Calculated properties

At the WC level, KBeSb [P6$_{3}$/mmc] shows a lowest optical phonon at the zone centre (negative if imaginary) of 45.71 cm⁻¹.
At the rev-vdW-DF2 level, ordered Ga$_{0.2}$Al$_{0.8}$P$_{0.4}$As$_{0.6}$ [I-4m2] (-1.5% [110] uniaxial strain) shows an energy relative to the unstrained cell of 1.201 meV/atom and a uniaxial stress, positive in tension of -1.124 GPa.
At the PET-OMAD-S (machine-learned potential) level, Ca$_{2}$BN$_{2}$I [R-3m] shows a formation energy of -1.39 eV per atom.
At the DFT-HSE06 level, AuAl [P213] shows a volume of 16.6 Å³ per atom.
At the M06-2X level, Cs2Sn2Cl5I [Amm2] (+2% biaxial strain in the (001) plane) shows a calculated band gap of 4.36 eV.
According to DFT-r2SCAN, NbCo4Al [F-43m] (+0.75% uniaxial strain along [001]) has a density of states within about 0.2 eV of the Fermi level of 1.173 states/eV per atom, an energy relative to the unstrained cell of 0.463 meV/atom and a uniaxial stress, positive in tension of 1.627 GPa.
At the DFT-PBEsol level, LaPd2Ga3 [P6/mmm] (on the lattice of LaCu2Ga3) shows a resistivity from phonons at 300 K (in the basal plane) of 18.88 μΩ cm, a resistivity from phonons at 300 K (along c) of 18.05 μΩ cm, an electron-phonon coupling constant λ of 0.588 and an electrons' mean free path at 300 K of 6.482 nm.
At the DFT-r2SCAN level, alpha-Ga2O3 [R-3c] shows a volume of 9.7 Å³ per atom. When Ga2O3 (C2/m) is measured, the volume is 10.44 Å³/atom (273 K, diffraction).
At the DFT-r2SCAN level, K$_{5}$AuO$_{2}$S [P4/mmm] shows a lowest optical phonon at the zone centre (negative if imaginary) of 50.39 cm⁻¹.
At the BLYP level, RuPtAgAl [F-43m] shows a lowest optical phonon at the zone centre (negative if imaginary) of 119.2 cm⁻¹.
According to DFT-r2SCAN, K2AgSb [Cmcm] (-0.75% uniaxial strain along [100]) (remark: without LO-TO splitting) has a highest zone-center phonon of 191 cm⁻¹.
According to DFT-r2SCAN, NaLa$_{2}$RuO$_{6}$ [C2/m] (remark: not the ground state) has a magnetic moment of 0.30 μB per atom.